Calculated properties

Q: What does DFT-PBE give for the (100) face of rammelsbergite (nickel diarsenide) [Pnnm, #58] (film 11.7 angstroms in thickness)?
A: The near-Fermi-level density of states (DOS, window half-width ≈ 0.2 eV) is 0.351 states/eV per atom.

Task: estimate the HSE06@PBE result for neutral Nb_i in fergusonite lanthanum niobate [C2/c, #15] (24-atom simulation cell).
Answer: computed largest E_g near the Fermi energy 3.389 eV, computed energy of the lowest unoccupied state relative to the highest occupied state 0.948 eV, net spin magnetic moment per cell 1 μB and highest spin magnetic moment among all atomic sites 0.344 μB
Experimentally, undoped LaNbO4 (monoclinic fergusonite, C2/c) has a band gap of 4.35 eV (powder, UV-vis diffuse reflectance).

Q: What does DFT (r2SCAN) give for neutral Y_Al in C15 yttrium dialuminide (24-atom simulation cell)?
A: The near-Fermi-level density of states (DOS, window half-width ≈ 0.4 eV) is 0.506 states/eV per atom.

Task: estimate the EAM (force field) result for the AlCu (10-10) surface [R-3m, #166] (film 7.1 angstroms in thickness).
Answer: surface formation energy 1.4 J/m2